Computed values

[optB88-vdW] RbCaF3 (space group Pm-3m): lattice constant a = 4.456 Å; vs experiment: a = 4.452 Å (cubic perovskite, X-ray powder diffraction)
[r2SCAN+D4] L12-ordered CoPt3: lattice constant a = 3.860 Å; vs experiment: a = 3.83 Å (cP4)
[vdW-DF3-opt2] Cs2Ge3MgSe8 (space group #19): lattice constant a = 7.653 Å, lattice constant b = 12.434 Å, lattice constant c = 17.877 Å; vs experiment: a = 7.663, b = 12.724, c = 17.772 Å (293 K, diffraction, on the paper's own axes)
[rVV10] Cs2ZnGe3S8 (space group P21/c) (remark: it relaxed far from the starting structure): lattice constant a = 7.315 Å, lattice constant b = 17.191 Å, lattice constant c = 14.906 Å, cell angle β = 124.97 degrees
[rev-vdW-DF2] Re2P (space group Pnma): lattice constant a = 5.553 Å, lattice constant b = 2.948 Å, lattice constant c = 10.081 Å; vs experiment: a = 5.54, b = 2.939, c = 10.04 Å (diffraction, on the paper's own axes)
[revPBE] scheelite-type strontium molybdate (space group #88): lattice constant a = 5.525 Å, lattice constant c = 12.405 Å; vs experiment: a = 5.36, c = 11.94 Å (scheelite)
[optB88-vdW] EuSe2 (space group I4/mcm): lattice constant a = 6.375 Å, lattice constant c = 7.634 Å; vs experiment: a = 6.396, c = 7.859 Å (tetragonal, single crystal, 273 K, single-crystal X-ray diffraction)
[r2SCAN] CeMoO4Cl (space group Pc): lattice constant a = 9.573 Å, lattice constant b = 5.834 Å, lattice constant c = 7.898 Å, cell angle β = 90.04 degrees
[HSE06+D3] D022 titanium trialuminide: lattice constant a = 3.754 Å, lattice constant c = 8.442 Å; vs experiment: a = 3.85, c = 8.59 Å (D0_22)
[PBE+D3] Pb3Bi2S6 (space group Cmcm): lattice constant a = 4.077 Å, lattice constant b = 13.399 Å, lattice constant c = 20.610 Å; vs experiment: a = 4.09, b = 13.58, c = 20.51 Å (diffraction, on the paper's own axes)
[r2SCAN] K3NaSn3Se8 (potassium sodium tin selenide) (space group #125): lattice constant a = 8.235 Å, lattice constant c = 13.795 Å
[r2SCAN+D4] HfAg intermetallic (space group #129): lattice constant a = 3.415 Å, lattice constant c = 6.576 Å
[B3LYP] BaTiSi3O9 (space group P-6c2): lattice constant a = 6.702 Å, lattice constant c = 9.836 Å; vs experiment: a = 6.61, c = 9.73 Å
[PBE] W10O29 (tungsten oxide) (space group #10): lattice constant a = 12.253 Å, lattice constant b = 3.804 Å, lattice constant c = 23.845 Å, cell angle β = 94.88 degrees; vs experiment: a = 12.08, b = 3.782, c = 23.62 Å (polycrystal, powder X-ray diffraction, on the paper's own axes)
[HSE06] SnNb2O6 (space group C2/c): lattice constant a = 17.147 Å, lattice constant b = 4.873 Å, cell angle β = 91.72 degrees; vs experiment: SnNb2O6 (C2/c): a = 17.12 Å (film, 20 nm, X-ray diffraction, on the paper's own axes)
[AM05] higher manganese silicide Mn15Si26: lattice constant a = 5.429 Å, lattice constant c = 64.283 Å; vs experiment: a = 5.53 Å (approximate, common to the higher manganese silicides)
[vdW-DF2] CeNi2Al3 intermetallic (space group #191): lattice constant a = 5.395 Å, lattice constant c = 4.102 Å; vs experiment: a = 5.329, c = 4.052 Å (polycrystal, powder X-ray diffraction)
[vdW-DF2] manganese tetraboride (space group #14): lattice constant a = 5.553 Å, lattice constant b = 5.371 Å, lattice constant c = 5.579 Å, cell angle β = 115.35 degrees; vs experiment: a = 5.896, b = 5.367, c = 5.503 Å (monoclinic, P2_1/c setting, powder XRD, on the paper's own axes)
[vdW-DF3-opt2] aluminum bromide (space group #14): lattice constant a = 7.417 Å, lattice constant b = 6.848 Å, lattice constant c = 9.991 Å, cell angle β = 96.65 degrees
[revPBE+D3] Cs2SnP2Se6 (space group P21/c): lattice constant a = 10.196 Å, lattice constant b = 13.145 Å, lattice constant c = 10.708 Å, cell angle β = 94.74 degrees
[B3LYP] gold (space group #225): lattice constant a = 4.228 Å; vs experiment: a = 4.08 Å (fcc)
[PBEsol] CrB-type NiZr: lattice constant a = 3.256 Å, lattice constant b = 9.875 Å, lattice constant c = 4.019 Å; vs experiment: a = 3.262, b = 9.972, c = 4.103 Å (orthorhombic Cmcm, 300 K, powder XRD, on the paper's own axes)
[revPBE] wurtzite-derived zinc silicon nitride: lattice constant a = 5.308 Å, lattice constant b = 6.344 Å, lattice constant c = 5.095 Å; vs experiment: a = 5.246, b = 6.28, c = 5.022 Å (powder XRD, on the paper's own axes)
[r2SCANh] double hexagonal close-packed lanthanum: lattice constant a = 3.800 Å, lattice constant c = 12.197 Å; vs experiment: a = 3.774, c = 12.17 Å (four-layer hexagonal close-packed cell)
[r2SCANh] LiBaF3 (space group Pm-3m): lattice constant a = 3.974 Å; vs experiment: a = 4 Å (perovskite)
[vdW-DF3-opt2] cubic spinel cadmium indate: lattice constant a = 9.236 Å; vs experiment: a = 9.167 Å (spinel)
[PBE0] mullite-type Bi2Fe4O9: lattice constant a = 8.051 Å, lattice constant b = 8.453 Å, lattice constant c = 6.022 Å; vs experiment: a = 7.94, b = 8.44, c = 6.01 Å (diffraction, on the paper's own axes)
[vdW-DF-cx] Ag3VO4 (space group C2/c): lattice constant a = 9.800 Å, lattice constant b = 5.031 Å, lattice constant c = 10.087 Å, cell angle β = 114.95 degrees; vs experiment: a = 10.176, b = 4.978, c = 10.214 Å (single crystal, 100 K, single-crystal X-ray diffraction, on the paper's own axes)
[PBE+D3] YbAgGe (ytterbium silver germanide) (space group #189): lattice constant a = 7.045 Å, lattice constant c = 4.212 Å; vs experiment: a = 7.05, c = 4.14 Å (ZrNiAl type, 298 K)
[PBE] tetragonal scheelite bismuth vanadate (space group #88): lattice constant a = 5.166 Å, lattice constant c = 11.779 Å; vs experiment: a = 5.147, c = 11.722 Å (tetragonal scheelite type)
[rev-vdW-DF2] Heusler Rh2CuSn (space group Fm-3m): lattice constant a = 6.178 Å; vs experiment: a = 6.146 Å (L21 Heusler, powder, 298 K)
[BEEF-vdW] 1T-titanium diselenide (space group #164): lattice constant a = 3.569 Å, lattice constant c = 6.552 Å; vs experiment: a = 3.54, c = 5.99 Å (CdI2 type (C6))